{"compound": "copper tungsten oxide CuWO₄", "space_group": "P1̄", "system": "biaxially strained by +3% in the (010) plane", "method": "DFT (PBE)", "unit-cell edge length a [Å]": 4.998, "b [Å]": 4.862, "c-axis lattice parameter [Å]": 6.236, "D_calc [g/cm3]": 6.971, "average nearest-neighbor distance ⟨d_NN⟩ [Å]": 1.874, "distance from copper to the closest atom in its first coordination shell [Å]": 1.921, "experiment": "CuWO4 (triclinic cuproscheelite, P-1): a = 4.709, b = 5.845, c = 4.884 Å (powder x-ray diffraction, on the paper's own axes); unstrained CuWO4 (P-1): density 7.5 g/cm³ (298 K)"}
{"compound": "ordered Ge₀.₄Si₀.₆", "space_group": "R3m", "system": "biaxially strained by +2.4% in the (0001) plane", "method": "DFT (PBE)", "unit-cell edge length a [Å]": 4.036, "c-axis lattice parameter [Å]": 47.87, "D_calc [g/cm3]": 3.386, "average nearest-neighbor distance ⟨d_NN⟩ [Å]": 2.413, "distance from germanium to the closest atom in its first coordination shell [Å]": 2.422, "maximum first-shell Ge–neighbour separation r_max [Å]": 2.490}
{"compound": "ZrHf2O6", "space_group": "C222", "system": "at 1.5 GPa", "method": "r2SCAN meta-GGA", "unit-cell edge length a [Å]": 6.102, "b [Å]": 10.62, "c-axis lattice parameter [Å]": 6.746, "D_calc [g/cm3]": 4.136, "average nearest-neighbor distance ⟨d_NN⟩ [Å]": 1.936, "mean distance between the hafnium site and the 4 closest atoms [Å]": 1.934}
{"compound": "CaLa3In4", "space_group": "I4mm", "method": "DFT (PBEsol)", "unit-cell edge length a [Å]": 7.173, "c-axis lattice parameter [Å]": 8.921, "D_calc [g/cm3]": 6.628, "average nearest-neighbor distance ⟨d_NN⟩ [Å]": 3.216}